Computed values

| crystal | space group | system | lab value | theory | remark | average volume per atom [Å³ per atom] |
|---|---|---|---|---|---|---|
| GeSi6Sn | P-42m, no. 111 | P = 1.5 GPa | - | SevenNet-0 (machine-learned potential) | - | 21.7 |
| C2SiTa | P3m1, no. 156 | - | - | SCAN | - | 12.2 |
| Ge2Si4W3 | Cm, no. 8 | under biaxial strain of +2.25% in the (100) plane | - | PET-OMat-S (machine-learned potential) | - | 14.8 |
| CrN3NbTi | P-3m1, no. 164 | - | - | PET-OMat-S (machine-learned potential) | - | 9.8 |
| NbP | F-43m | - | - | DFT-r2SCAN | - | 21.5 |
| HfSi4Ti | Amm2, no. 38 | under biaxial strain of -1.2% in the (010) plane | - | DFT-PBE | - | 15.1 |
| CoMnRh6 | P-6m2, no. 187 | - | - | MACE-MPA-0 (machine-learned potential) | - | 13.7 |
| Al2O6SrTi | R32, no. 155 | P = 6 GPa | - | rigid-ion Morse (force field) | - | 10.2 |
| zinc-blende AlP | F-43m | +2.4% biaxial strain in the (110) plane | - | DFT (LDA) | - | 20.8 |
| Au3Li | I4/mmm, no. 139 | - | Au3Li (Pm-3m): volume = 15.68 Å³/atom (diffraction) | DFT-PBEsol | - | 16.3 |
| anatase HfO2 | I41/amd | - | HfO2 (P21/c): volume = 11.53 Å³/atom (diffraction) | PET-OMAD-S+D3(BJ) (machine-learned potential) | - | 13.6 |
| KCuTeN2 | P-4m2 | - | - | DFT-PBE | - | 19.8 |
| CoNbRu2 | P4/mmm, no. 123 | - | - | DFT-PBE | - | 13.9 |
| w-boron nitride | P63mc, no. 186 | under biaxial strain of -0.75% in the (0001) plane | unstrained BN (F-43m): volume = 5.91 Å³/atom (diffraction) | DFT-PBEsol | - | 5.8 |
| ditantalum pentoxide | Pmmn, no. 59 | - | Ta2O5 (Pmmm): volume = 12.73 Å³/atom (diffraction) | PET-OMAD-S (machine-learned potential) | doubtful | 13.8 |
| In4S5Se | C2, no. 5 | - | - | DFT-PBE | - | 23.4 |